Co5Pd2 [C2/m]
functional: LDA (VWN)
theoretical band gap: 0.00 eV

tetragonal ZnCa₂N₂ [I4/mmm, #139]
functional: HSE06@PBE
theoretical band gap: 1.82 eV
expt.: optical gap = 1.6 eV (roughly, an indirect gap, at 300 K, by diffuse reflectance, on a polycrystal)

hexagonal ordered W₀.₅Mo₀.₅S₂ [P6̄m2, #187], biaxial ε∥ = +1%, (0001) plane
functional: GFN1-xTB (tight binding)
remark: doubtful: it relaxed to a cell whose proportions differ from the given one's by over 8%
theoretical band gap: 0.73 eV
expt.: unstrained W0.5Mo0.5S2 (alloy, P63/mmc): band gap = 1.4 eV (photoluminescence at ambient conditions)

Ti3GeO8 [Pm]
functional: DFT (PBEsol)
theoretical band gap: 2.83 eV

orthorhombic Al₄GaInP₆ [C222, #21], +0.75% strain applied along the [010] axis
functional: HSE06@PBE
theoretical band gap: 2.26 eV

hexagonal AlP [P6₃/mmc, #194], optimized at 2 GPa from an initial P63/mmc cell
functional: LDA (VWN)
theoretical band gap: 0.00 eV
expt.: AlP (zincblende, F-43m) at ambient pressure: band gap = 2.45 eV (298 K, indirect)

trigonal ordered Mg₀.₇₅Zn₀.₂₅S [P3m1, #156]
functional: r2SCAN meta-GGA
theoretical band gap: 3.31 eV

trigonal Sn₄SSe₅Te₂ [P3m1, #156], biaxial ε∥ = +2%, (0001) plane
functional: PBE+D3
theoretical band gap: 0.00 eV

rhombohedral GaB₃N₂As₂ [R3m, #160]
functional: DFT-LDA
theoretical band gap: 0.00 eV

tetragonal LiInO [P4/mmm, #123], biaxial ε∥ = +4.5%, (110) plane
functional: rSCAN
theoretical band gap: 0.00 eV

GaAlO3 [R32], +1.5% biaxial strain in the (0001) plane
functional: GW (G0W0@PBE)
theoretical band gap: 5.93 eV
expt.: GaAlO3 (alloy, R-3c): band gap = 6.45 eV (film, XPS energy-loss onset)

trigonal CuLuNCl [P3m1, #156]
functional: HSE06+D3(BJ)
theoretical band gap: 3.14 eV

Rb2PdTe2 [Immm], +3% biaxial strain in the (001) plane, other dimensions held
functional: HSE06@PBE
theoretical band gap: 0.87 eV

CdBr2, sheet
functional: DFT-LDA
theoretical band gap: 3.23 eV

B1 YN
functional: HSEsol
theoretical band gap: 1.06 eV
expt.: band gap = 1.5 eV

orthorhombic Ir₂Ca₂O₅ [Pbam, #55]
functional: HSE06 hybrid DFT
theoretical band gap: 0.00 eV